DFT results

ordered Al$_{1.5}$Ga$_{0.5}$Se$_{3}$ (Cm, no. 8), +3% biaxial strain parallel to (001) by LDA -> effective mass of electrons 0.25 m0
TiCoGeSi (Pmn2$_{1}$, no. 31) by MACE-MPA-0 (machine-learned potential) (remark: without LO-TO splitting) -> highest phonon wavenumber at q = 0 (without LO–TO splitting) 329 cm-1
Ba2Li6In (P-3m1), -1.5% uniaxial strain along [0001] by HSE06 (remark: doubtful: the k-mesh, or the interpolation on it, may be too coarse) -> DOS within ~0.2 eV of E$_{F}$ 0.503 states/eV per atom, energy relative to the unstrained structure 0.360 meV/atom, uniaxial stress (tension positive) -0.114 GPa
CoAgAl$_{6}$ (P$\bar{6}$m2, no. 187) by r²SCAN -> density 4.381 g cm⁻³, average nearest-neighbour interatomic distance 2.469 angstrom, cell length a 4.276 angstrom, cell length c 7.868 angstrom, mean bond length between the Ag site and its 11 nearest neighbours 2.736 angstrom
GaAl$_{2}$PAs$_{2}$ (Imm2, no. 44), -2% biaxial strain parallel to (100) by PET-OMat-S+D3(BJ) (machine-learned potential) -> mean atomic volume 21.3 Å³ per atom
Sr$_{2}$Ru$_{4}$CuSb$_{3}$ (P$\bar{4}$m2, no. 115) by GGA-PBEsol -> formation energy -0.20 eV atom⁻¹
chalcopyrite MgSiP$_{2}$ (I$\bar{4}$2d, no. 122) by GW (G0W0@r2SCAN) -> calculated minimum direct band gap 2.196 eV [observed: band gap 2.2 eV]
FeIn$_{3}$ (P4$_{2}$/mnm, no. 136), constrained to the RuIn$_{3}$ lattice by r2SCAN+rVV10 -> DOS within ~0.4 eV of E$_{F}$ 0.441 states/eV per atom, electron spin polarization in an energy window around E$_{F}$ -0.79 %, maximum local spin moment 2.447 μ_B
orthorhombic MnCoSi, +3% biaxial strain parallel to (001) by GGA-PBEsol -> magnetic moment 1.14 μB per atom
Mo$_{7}$Co (R$\bar{3}$m, no. 166) by r²SCAN (remark: not the ground state) -> bulk modulus 255 GPa
MgAl$_{2}$Se$_{4}$ (Aem2, no. 39) by HSE06 -> density 3.665 g cm⁻³, average nearest-neighbour interatomic distance 2.395 angstrom, cell length a 8.174 angstrom, b-axis length 8.011 angstrom, cell length c 10.91 angstrom
Lu8O8H7F (R3m) by DD-r2SCANH -> calculated bandgap energy 5.17 eV